LAK gives ordered K2S0.5Se0.5 in P4/mmm a volume of 35.5 Å³ per atom.
DFT (r2SCAN) gives Co2FeSi in Fm-3m (-3.6% [001] uniaxial strain) a volume of 10.8 Å³ per atom.
r2SCAN0+SOC gives ordered LiNbSe1.5Te0.5 in P3m1 a volume of 19.0 Å³ per atom.
r2SCAN+SOC predicts that HfZr2RuN4 in P-6m2 has a volume of 11.5 Å³ per atom.
PBEsol+U gives EuNi3 in R-3m a volume of 17.0 Å³ per atom.
MS0 gives Ba3MgAg2 in P4/mmm a volume of 36.5 Å³ per atom.
PET-MAD-S 1.6 (machine-learned potential) predicts that InGa2B2As5 in Imm2 has a volume of 19.6 Å³ per atom.
DFT (LDA) predicts that CuO in P42/mmc has a volume of 10.3 Å³ per atom. Measurements on CuO (C2/c) find a volume of 10.13 Å³/atom (diffraction).
SevenNet-0+D3(BJ) (machine-learned potential) predicts that Y4In2O9 in Cm has a volume of 13.5 Å³ per atom.
r2SCAN+SOC gives PdTl2F6 in Fm-3m a volume of 17.3 Å³ per atom.
hybrid DFT (HSE06) gives Pb2CdSnSe4 in R3m (+1.6% [0001] uniaxial strain) a volume of 27.4 Å³ per atom.
SG4 predicts that GaBiTe2 in C2/m has a volume of 29.0 Å³ per atom.
DFT (r2SCAN) predicts that NaAg4Br5 in I4/mmm has a volume of 24.5 Å³ per atom.
PET-OMAD-S+D3(BJ) (machine-learned potential) gives ordered AlAs0.6Sb0.4 in I-4m2 a volume of 24.5 Å³ per atom.
PET-OMAD-S (machine-learned potential) gives Ti3V in Cmcm a volume of 15.7 Å³ per atom.
r2SCANh gives Li2ZnGeS4 in I-42m a volume of 19.6 Å³ per atom. As measured, Li2ZnGeS4 (Pc) has a volume of 19.84 Å³/atom (296 K, diffraction).